First-principles data

We ran DFT-PBEsol on orthorhombic ZrTiHfN3 [Imm2] and found that its lowest optical phonon at the zone centre (negative if imaginary) is 152.8 cm⁻¹, its electron-phonon coupling constant λ is 0.792 and its electrons' mean free path at 300 K is 3.941 nm.
We ran r²SCAN+D3(BJ) on trigonal HgAlSCl [P3m1] and found that its hole mass (harmonic mean over directions) is 0.615 m_e.
When rhombohedral Ta2W3Nb2 [R-3m] is calculated with DFT-PBEsol (remark: without LO-TO splitting), the top optical phonon is 234 cm-1.
We ran DFT-r2SCAN on CsCl-type LaCd [Pm-3m] and found that its volume is 30.5 Å³/atom. Experimentally, it has a volume of 29.89 Å³/atom (diffraction).
When orthorhombic NbAuAl [Cmcm] is calculated with DFT (LDA), the density of states within about 0.4 eV of the Fermi level is 0.739 states/eV per atom.
We ran HLE17 on Rb2SiP2 [Ibam] and found that its calculated smallest direct gap is 2.446 eV.
We ran SG4 on cubic SnPb3Te4 [Pm-3m] and found that its bulk modulus is 47 GPa.
We ran DFT-r2SCAN on orthorhombic SrSc2S2Se2 [Cccm] and found that its hole mass (harmonic mean over directions) is 1.466 m_e and its highest zone-centre vibration of the computed cell is 381.6 cm⁻¹.
When monoclinic NaZrPO5 [C2/c] is calculated with DFT-r2SCAN, the volume is 12.8 Å³/atom.
We ran DFT-PBEsol on monoclinic ordered Ta0.5Nb0.5OI2 [Cm] (remark: doubtful) and found that its mean electron mass is 0.50 m_e.
We ran EAM (force field) on h-TiAl2 (+2.25% shear strain between [100] and [001]) and found that its energy relative to the unstrained cell is 1.990 meV/atom and its shear stress is 1.706 GPa.
When monoclinic Sc2GaN3 [P2/m] is calculated with DFT (LDA), the volume is 10.4 Å³/atom.
When cubic Tl3OI [Pm-3m] is calculated with SevenNet-0 (machine-learned potential), the energy of formation is -0.55 eV/atom.
When tetragonal BaTa2O6 (barium metatantalate) [P4/mmm] is calculated with DFT-r2SCAN, the calculated band gap is 2.69 eV. Experiment gives BaTa2O6 (orthorhombic) a band gap of 4.1 eV.
We ran DFT (LDA) on trigonal CsHgInBr6 [P312] and found that its lowest optical phonon at the zone centre (negative if imaginary) is 22.58 cm⁻¹.
We ran DFT-PBEsol on tetragonal Sr2Au [I4/mcm] and found that its resistivity times mean free path, ρλ (in the basal plane) is 19.57 10⁻¹⁶ Ω m², its resistivity times mean free path, ρλ (along c) is 16.87 10⁻¹⁶ Ω m², its Poisson's ratio (Hill average) is 0.307, its longitudinal speed of sound in a polycrystal is 2.760 km/s, its transverse speed of sound in a polycrystal is 1.458 km/s and its elastic Debye temperature is 149.4 K.
We ran r²SCAN+D4 on orthorhombic Sr2Bi2O7 [Imma] and found that its lowest optical phonon at the zone centre (negative if imaginary) is 57.81 cm⁻¹.
When orthorhombic KCuSe [Cmcm] is calculated with DFT-HSE06, the lowest optical phonon at the zone centre (negative if imaginary) is 34.26 cm⁻¹.
We ran PBEsol+D3(BJ) on GePbSi2C3Sn [Cm] and found that its density of states within about 0.4 eV of the Fermi level is 0.101 states/eV per atom.
When Pb2CdSSe2 [Imm2] is calculated with r²SCAN+SOC (remark: doubtful: it includes the strain energy of another functional's geometry), the energy of formation is -0.58 eV/atom.
When beta-tellurium trioxide is calculated with evGW@r²SCAN, the calculated band gap is 4.03 eV. As measured, it has an optical gap of 3.1 eV (at an unstated temperature, by diffuse reflectance).
We ran mBEEF on tetragonal Ta3In [P4/mmm] (-1.2% biaxial strain in the (100) plane) and found that its density of states within about 0.2 eV of the Fermi level is 0.539 states/eV per atom, its mean Fermi velocity is 3.652 10⁵ m/s, its energy relative to the unstrained cell is 4.082 meV/atom and its mean in-plane stress, positive in tension is -2.778 GPa.
We ran DFT-PBEsol on hexagonal tungsten carbide [P-6m2] (-1.5% biaxial strain in the (11-20) plane) and found that its lowest optical phonon at the zone centre (negative if imaginary) is 628.4 cm⁻¹.
When trigonal ordered Hf0.5Zr0.5Se1.5Te0.5 [P3m1] is calculated with HSE06+D3(BJ), the density of states within about 0.2 eV of the Fermi level is 0.123 states/eV per atom.
When Rb2CrF5 [P4/mmm] is calculated with rMGGAC, the largest spin moment on one atom is 2.842 μB.
When cubic WRh7 [Fm-3m] is calculated with DFT-PBEsol, the phonon-limited resistivity at 300 K is 7.9 μΩ cm.
We ran r²SCAN+D3(BJ) on CuAlSe2 [P42/m] and found that its lowest optical phonon at the zone centre (negative if imaginary) is 39.27 cm⁻¹, its mean lattice thermal conductivity at 300 K is 1.740 W/(m K), its lattice thermal conductivity across the c axis at 300 K is 1.148 W/(m K), its lattice thermal conductivity along the c axis at 300 K is 2.924 W/(m K) and its mean lattice thermal conductivity at 300 K with a single isotope of each element is 1.757 W/(m K).
When monoclinic ordered Mg0.75Hg0.25O [C2/m] is calculated with DFT-PBEsol, the calculated smallest direct gap is 1.245 eV.
We ran WC on TaAu [Cmme] (remark: without LO-TO splitting) and found that its top optical phonon is 190 cm-1.
When Pt2Mo-type VNi2 [Immm] (+1% uniaxial strain along [001]) is calculated with PET-OMAD-S (machine-learned potential), the volume is 11.0 Å³/atom. As measured, unstrained VNi2 (Immm) has a volume of 11.57 Å³/atom (diffraction).
We ran DFT-PBEsol on rhombohedral CsScTe2 [R-3m] and found that its volume is 34.4 Å³/atom.
We ran PET-OMAD-S (machine-learned potential) on monoclinic Ga3NSbAs [Cc] and found that its volume is 19.7 Å³/atom.